| crystal | space group | system | method | remark | result | experiment |
|---|---|---|---|---|---|---|
| IrPdSi2 | Pmn21 | Zn substituting for Pd, 25% Zn | GGA-PBEsol | - | cell length a 3.545 Å; unit cell dimension b 5.428 Å; c lattice constant 5.971 Å; mean dopant-site bond length (CN = 10) 2.641 Å; lattice volume change on a per-atom basis 0.341 % | - |
| ScTeCl | - | sheet, under +1% of biaxial strain in its plane | GGA-PBEsol | - | cell length a 3.899 Å; thickness between the outermost atoms 3.121 Å | - |
| rhombohedral ZrHf2N4 | R3m, #160 | oxygen incorporated on the nitrogen sublattice (O_{N}) (site 3 of 4), doped with 12.5% oxygen | GGA-PBEsol | - | cell length a 6.363 Å; c lattice constant 15.69 Å; mean dopant-site bond length (CN = 4) 2.211 Å; lattice volume change on a per-atom basis -0.365 % | - |
| trigonal Nb2Sn2S5ClSe2 | P3m1, #156 | intermediate defect pair | PBE+D3(BJ) | - | cell length a 7.150 Å; c lattice constant 11.78 Å; shortest Cl–Cl distance 5.100 Å | - |
| NaBH4 | P42/nmc | - | GGA-PBEsol | doubtful | cell length a 4.275 Å; c lattice constant 5.817 Å | a = 4.354, c = 5.907 Å (tetragonal, 78 K, body-centred cell, X-ray diffraction) |
| A15 V3Si | - | arsenic incorporated on the silicon sublattice (As_{Si}), doped with 25% arsenic | GGA-PBE | - | cell length a 4.712 Å; mean dopant-site bond length (CN = 12) 2.662 Å; lattice volume change on a per-atom basis 0.582 % | - |
| tetragonal Sr2HfZrO6 | I4/m, #87 | chlorine incorporated on the oxygen sublattice (Cl_{O}) (6-fold site), 1-in-24 replacement | GGA-PBEsol | - | cell length a 5.724 Å; c lattice constant 8.524 Å; mean dopant-site bond length (CN = 2) 2.432 Å; lattice volume change on a per-atom basis 2.675 % | - |
| InGaP2 | Pmn21 | Sn substituting for Ga, under -2.25% of biaxial strain in the (001) plane, 1 in 8 | GGA-PBE | - | cell length a 3.953 Å; unit cell dimension b 7.944 Å; c lattice constant 5.949 Å; mean dopant-site bond length (CN = 4) 2.573 Å; lattice volume change on a per-atom basis 1.727 % | - |
| orthorhombic Ni2CuAl3 | Cmmm, #65 | - | GGA-PBEsol | - | cell length a 4.081 Å; unit cell dimension b 12.27 Å; c lattice constant 2.894 Å; density 6.003 g/cm³; mean nearest-neighbour distance 2.481 Å; minimum distance between any two atoms 2.474 Å | - |
| tetragonal Sr2GaTaO6 | I4/m, #87 | - | GGA-PBE | - | cell length a 5.619 Å; c lattice constant 8.025 Å | a = 5.577 Å (X-ray powder diffraction) |
| triclinic Ge11Si | P1, #1 | - | GGA-PBEsol | - | cell length a 4.004 Å; unit cell dimension b 6.941 Å; c lattice constant 10.57 Å | - |
| tetragonal Na4MgTe2Cl2 | I4/mmm, #139 | - | GGA-PBE | - | cell length a 5.891 Å; c lattice constant 13.70 Å; density 3.091 g/cm³; mean nearest-neighbour distance 2.796 Å; minimum distance between any two atoms 2.595 Å | - |
| orthorhombic Sc3Ta3Al2N2 | Amm2, #38 | - | GGA-PBEsol | - | cell length a 8.625 Å; unit cell dimension b 3.233 Å; c lattice constant 11.02 Å; density 8.211 g/cm³; mean nearest-neighbour distance 2.291 Å; average distance between Al and its 8 nearest neighbours 2.800 Å | - |
| ZnO | F-43m | - | GGA-PBE | - | cell length a 4.618 Å; density 5.490 g/cm³; mean nearest-neighbour distance 2.000 Å; average distance between Zn and its 4 nearest neighbours 2.000 Å | a = 4.47 Å (zinc-blende); ZnO (zincite, P63mc): density = 5.6 g/cm³ (synthetic) |
| D022 ZrAl3 | - | - | GGA-PBE | - | cell length a 3.959 Å; c lattice constant 9.016 Å | - |
| tetragonal CuFeSe2 | P4/nmm, #129 | cobalt incorporated on the copper sublattice (Co_{Cu}), doped with 12.5% cobalt | rev-vdW-DF2 | - | cell length a 3.660 Å; c lattice constant 11.15 Å; mean dopant-site bond length (CN = 8) 2.483 Å; lattice volume change on a per-atom basis 0.206 % | - |
| trigonal Pb2SnS3 | P-3m1, #164 | bismuth incorporated on the lead sublattice (Bi_{Pb}), 1-in-8 replacement | GGA-PBE | - | cell length a 4.242 Å; c lattice constant 10.19 Å; mean dopant-site bond length (CN = 6) 2.912 Å; lattice volume change on a per-atom basis 0.132 % | - |
| rhombohedral VFe | R-3m, #166 | - | GGA-PBEsol | - | cell length a 4.015 Å; c lattice constant 4.915 Å; density 7.751 g/cm³; mean nearest-neighbour distance 2.458 Å; average distance between V and its 8 nearest neighbours 2.458 Å | - |
| ZrNi5 | F-43m | Cu substituting for Ni (16-fold site), 1 in 20 | DFT-LDA | - | cell length a 6.547 Å; mean dopant-site bond length (CN = 16) 2.750 Å; lattice volume change on a per-atom basis 0.318 % | - |
| monoclinic Hf3ZrSe4Te4 | Cm, #8 | - | PBE+D3(BJ) | - | cell length a 26.44 Å; unit cell dimension b 3.789 Å; c lattice constant 6.576 Å; density 7.555 g/cm³; mean nearest-neighbour distance 2.734 Å; conventional unit cell angle β 104.2 ° | - |
| Ga2NAs | - | thin film exposing the (11-20) face, slab thickness of about 7 Å, surface indexed in the ordered cell | GGA-PBEsol | - | cell length a 6.027 Å; unit cell dimension b 6.184 Å; mean nearest-neighbour distance 2.031 Å; thickness between the outermost atoms 6.645 Å | - |
| B1 InN | - | - | r2SCAN meta-GGA | - | cell length a 4.662 Å; density 8.443 g/cm³; mean nearest-neighbour distance 2.331 Å; minimum distance between any two atoms 2.331 Å | InN (P63mc): density = 6.81 g/cm³ (298 K) |
| rhombohedral ZrGe3Si2N8 | R-3m, #166 | selenium incorporated on the nitrogen sublattice (Se_{N}) (next to 1 Si), 1-in-16 replacement | GGA-PBEsol | - | cell length a 6.027 Å; c lattice constant 14.44 Å; mean dopant–nearest-neighbour distance 2.209 Å; lattice volume change on a per-atom basis 6.402 % | - |
| trigonal Cd3Hg3S3Te2Se | P31m, #157 | gallium incorporated on the mercury sublattice (Ga_{Hg}), 1-in-9 replacement | GGA-PBE | - | cell length a 7.646 Å; c lattice constant 7.143 Å; mean dopant-site bond length (CN = 4) 2.536 Å; lattice volume change on a per-atom basis -0.466 % | - |